{"formula": "PdSn", "sg": "Pnma", "case": "-2% biaxial strain in the (100) plane", "xc": "GGA-PBEsol", "volume [Å³ per atom]": 18.7, "experiment": "unstrained PdSn (Pnma): volume 18.74 Å³/atom (diffraction)"}
{"formula": "rhombohedral lanthanum yttrium gallium oxide LaYGa2O6", "sg": "#155", "case": "+2% uniaxial deformation along [0001]", "xc": "PET-OMat-S (machine-learned potential)", "volume [Å³ per atom]": 11.9}